First-principles data

When cubic Zr₄CN₃ in Pm3̄m, No. 221 is calculated with MACE-MPA-0 (machine-learned potential), the mean atomic volume is 12.4 Å^3/atom.

When rhombohedral AgCa₂LiBr₆ in R3, No. 146 (+4.5% axial strain in the [11̄00] direction) is calculated with PET-OMat-S (machine-learned potential), the mean atomic volume is 30.1 Å^3/atom.

We ran r2SCAN+D3(BJ) on monoclinic PtSn₂NbTe₈ in P2/m, No. 10 and found that its mean atomic volume is 29.9 Å^3/atom.

When tetragonal ZrBa₂S₂Se₂ in I4/mmm, No. 139 is calculated with DFT-PBEsol, the mean atomic volume is 28.2 Å^3/atom.

When TaNb4N5 in P-6m2 is calculated with DFT (LDA), the mean atomic volume is 10.5 Å^3/atom.

We ran DFT-r2SCAN on monoclinic In₃AlSbAs₃ in Pm, No. 6 and found that its mean atomic volume is 28.5 Å^3/atom.

We ran DFT-r2SCAN on tetragonal Pd₂CaPGe in I4mm, No. 107 and found that its mean atomic volume is 17.7 Å^3/atom.

When TaTiMo2 in C2/m is calculated with BEEF-vdW, the mean atomic volume is 16.5 Å^3/atom.

We ran DFT-PBEsol on tetragonal Au₂KRbC₄ in P4̄m2, No. 115 and found that its mean atomic volume is 25.3 Å^3/atom.

We ran N12 on tetragonal Sn₃IrLa in I4mm, No. 107 and found that its mean atomic volume is 24.4 Å^3/atom.

When rhombohedral In₂YNaCl₆ in R3, No. 146 is calculated with DFT-PBEsol, the mean atomic volume is 28.9 Å^3/atom.

We ran optB86b-vdW on tetragonal RhNiBaGe₂ in I4̄m2, No. 119 and found that its mean atomic volume is 20.5 Å^3/atom.

We ran PET-OMat-S (machine-learned potential) on C49 hafnium disilicide and found that its mean atomic volume is 16.4 Å^3/atom. Measurements on it find a volume of 16.23 Å³/atom (diffraction).

When tetragonal Y₂La₃Mg in P4/mmm, No. 123 (-1.5% axial strain in the [110] direction) is calculated with OFR2, the mean atomic volume is 32.9 Å^3/atom.

When InSeO3F in P21/m is calculated with DFT-PBEsol, the mean atomic volume is 14.9 Å^3/atom.

When monoclinic V₃NbS₁₀ in Pm, No. 6 is calculated with rVV10, the mean atomic volume is 21.7 Å^3/atom.

We ran MACE-MPA-0 (machine-learned potential) on L10 PdCo and found that its mean atomic volume is 13.4 Å^3/atom.

When monoclinic Zn₃Hg₃SeS₃Te₂ in Cm, No. 8 is calculated with r2SCAN+D3(BJ), the mean atomic volume is 25.7 Å^3/atom.

When cubic SnNiSc in F4̄3m, No. 216 is calculated with DFT (LDA), the mean atomic volume is 18.2 Å^3/atom. In experiments on SnNiSc (Pnma), the volume is 18.03 Å³/atom (diffraction).

We ran DFT-HSE06 on orthorhombic RhCoCs₂S₄ in Imm2, No. 44 and found that its mean atomic volume is 30.7 Å^3/atom.

When TiV2Ru in F-43m (at 9 GPa) is calculated with HISS, the mean atomic volume is 13.0 Å^3/atom.

When InGa4P2As3 in R3m (at 1 GPa) is calculated with PET-OMAD-S (machine-learned potential), the mean atomic volume is 22.4 Å^3/atom.

We ran PET-OMAD-S (machine-learned potential) on tetragonal Cd₂TeSe in P4̄m2, No. 115 and found that its mean atomic volume is 31.1 Å^3/atom.

When orthorhombic ZnNiY₂Si₂ in Pmm2, No. 25 (under 7.5 GPa pressure) is calculated with DFT-PBEsol (remark: doubtful: it relaxed to a cell whose proportions differ from the given one's by over 8%), the mean atomic volume is 16.8 Å^3/atom.

We ran DFT-PBEsol on orthorhombic BaSi₆N₈O in Imm2, No. 44 (-1.2% (001) biaxial strain) and found that its mean atomic volume is 11.7 Å^3/atom.

We ran BEEF-vdW on InGeS3 in P-31m and found that its mean atomic volume is 24.8 Å^3/atom.

When rhombohedral PbAg₂GeCl₆ in R3, No. 146 is calculated with r2SCAN+rVV10, the mean atomic volume is 26.3 Å^3/atom.

When ZrMo3CN in Imm2 is calculated with DFT-r2SCAN, the mean atomic volume is 12.9 Å^3/atom.

We ran HISS on Ga5P3Sb2 in R3m (+1.6% uniaxial strain along [11-20]) and found that its mean atomic volume is 23.4 Å^3/atom.

When Zn2GeSe4 in I-42m is calculated with DFT-PBEsol, the mean atomic volume is 23.8 Å^3/atom.

We ran vdW-DF2 on TiSi3O8 in Cmmm and found that its mean atomic volume is 9.0 Å^3/atom.

We ran DFT-PBEsol on trigonal AlGa₄InSb₆ in P3m1, No. 156 and found that its mean atomic volume is 29.6 Å^3/atom.